First-principles data

| Formula | Space group | Case | observed | Method | Result |
|---|---|---|---|---|---|
| RuAl$_{2}$ | I4/mmm, no. 139 | - | - | DFT-r2SCAN | average volume per atom 14 Å³/atom |
| Pd$_{3}$Bi$_{2}$S$_{2}$ | C2/m, no. 12 | - | - | DFT-PBE | ⟨d⟩ from the Pd site to its 2 NNs 2.355 angstrom |
| Ga6PAs5 | P3m1 | - | - | PBE0@PBE | theoretical band gap E$_{g}$ 2.0 eV |
| Ga$_{2}$TeSe | P$\bar{6}$m2, no. 187 | -3% biaxial strain in the (0001) plane, other dimensions held | - | PET-OMat-S+D3(BJ) (machine-learned potential) | E$_{strained}$ − E$_{unstrained}$ 16.52 meV atom⁻¹; average in-plane stress (tensile positive) -3.466 GPa |
| Ta$_{3}$W$_{4}$Ag | Pm, no. 6 | +0.5% uniaxial strain along [010] | - | DFT-PBEsol | electronic DOS in a window of about ±0.2 eV centered on the Fermi energy 0.710 states/eV per atom |
| InGaO$_{3}$ | R32, no. 155 | +1.5% biaxial strain in the (10-10) plane | - | DFT-PBEsol | unit cell dimension c 14.12 angstrom; density ρ 6.772 g/cc; average nearest-neighbor distance 2.032 angstrom; minimum first-shell distance around O 1.976 angstrom; longest O bond length in the first coordination shell 2.110 angstrom; strain perpendicular to the (10$\bar{1}$0) plane -1.297 % |
| BiSbSe$_{2}$Te | - | sheet, +3% biaxial strain in its plane | - | MACE-MPA-0 (machine-learned potential) | lowest optical-branch frequency at the BZ center (negative for an imaginary mode) 39.38 cm^-1 |
| MnCoPd$_{2}$ | Pmmm, no. 47 | - | - | MACE-MPA-0 (machine-learned potential) | average volume per atom 14 Å³/atom |
| InScN$_{2}$ | P4/mmm, no. 123 | - | - | WC | average volume per atom 12 Å³/atom |
| vacancy-ordered double perovskite Cs$_{2}$TeCl$_{6}$ | - | -1% uniaxial strain along [110] | unstrained Cs2TeCl6 (cubic, Fm-3m): density 3.51 g/cm³ | DFT-PBEsol | density ρ 3.557 g/cc; average nearest-neighbor distance 2.792 angstrom; minimum first-shell distance around Cs 3.655 angstrom; longest Cs bond length in the first coordination shell 3.696 angstrom; ⟨ε$_{⊥}$⟩ 0.243 % |
| Fe$_{2}$PdPt$_{3}$Ni$_{2}$ | Pmmm, no. 47 | - | - | DFT-PBEsol | formation energy per atom -0.2 eV atom⁻¹ |
| CdZnS2 | R3m | -3% biaxial strain in the (0001) plane | - | optB88-vdW | E$_{strained}$ − E$_{unstrained}$ 13.06 meV atom⁻¹; average in-plane stress (tensile positive) -3.248 GPa |
| Ge | Ia$\bar{3}$, no. 206 | -1% biaxial strain in the (111) plane | - | DFT-r2SCAN | electronic DOS in a window of about ±0.2 eV centered on the Fermi energy 0.152 states/eV per atom |
| Ga$_{2}$SeS | - | sheet | - | DFT-PBE | average nearest-neighbor distance 2.411 angstrom; thickness t measured between outermost atomic centres 3.396 angstrom; cell parameter a 3.738 angstrom; lattice parameter b 9.887 angstrom; ⟨d⟩ from the Ga site to its 4 NNs 2.448 angstrom |
| Ni$_{3}$Ag$_{3}$Sn$_{2}$ | P$\bar{4}$m2, no. 115 | - | - | PET-OMat-S (machine-learned potential) | formation energy per atom 0.0 eV atom⁻¹ |
| cubic RbZnF$_{3}$ | - | - | refractive index 1.508 (powder, at 589 nm, grain immersion) | DFT-PBEsol | lowest optical-branch frequency at the BZ center (negative for an imaginary mode) 116.4 cm^-1; relative permittivity ε$_{r}$ (electronic contribution, averaged over directions) 2.570; n$_{avg}$ (long-wavelength limit, mean over directions) 1.603; double refraction (n$_{e}$ − n$_{o}$) 0.000 |
| La$_{2}$MnVO$_{6}$ | R$\bar{3}$, no. 148 | - | - | DFT-PBE | average volume per atom 12 Å³/atom |
| ZrPtNi$_{2}$Si$_{4}$ | Pm, no. 6 | - | - | rSCAN | electronic DOS in a window of about ±0.2 eV centered on the Fermi energy 0.373 states/eV per atom |
| defect chalcopyrite CdGa$_{2}$S$_{4}$ | I$\bar{4}$, no. 82 | - | volume 22.37 Å³/atom (diffraction) | PBE+D3 | average volume per atom 23 Å³/atom |
| GeSe | - | sheet | - | DFT-PBEsol | ionisation energy 4.3 eV |
| SnGeSe4 | P-3m1 | - | - | DFT (LDA) | electronic DOS in a window of about ±0.2 eV centered on the Fermi energy 0.306 states/eV per atom; Hill-averaged shear modulus G$_{H}$ 19.09 GPa; VRH Young's modulus 49.58 GPa; C$_{11}$ 116.3 GPa; C$_{12}$ 40.78 GPa; C$_{13}$ 27.76 GPa |
| galena (PbS) | - | started as rocksalt | shear modulus 33 GPa (cubic, polycrystal, 293 K), Young's modulus 70.2 GPa (300 K, ultrasonic pulse-echo), C11 127 GPa (rock salt, 300 K), C12 29.8 GPa (galena, single crystal, 298 K), C44 25 GPa (single crystal) | DFT-PBEsol | Hill-averaged shear modulus G$_{H}$ 33.25 GPa; VRH Young's modulus 84.28 GPa; C$_{11}$ 149.6 GPa; C$_{12}$ 15.85 GPa; C$_{44}$ 19.98 GPa |
| AgAu$_{3}$InBi | P$\bar{6}$m2, no. 187 | - | - | DFT-PBE | formation energy per atom 0.0 eV atom⁻¹ |
| In3AlNSb3 | Pmm2 | +1% biaxial strain in the (001) plane, other dimensions held | - | PET-OMat-S (machine-learned potential) | E$_{strained}$ − E$_{unstrained}$ 1.935 meV atom⁻¹; average in-plane stress (tensile positive) 1.045 GPa |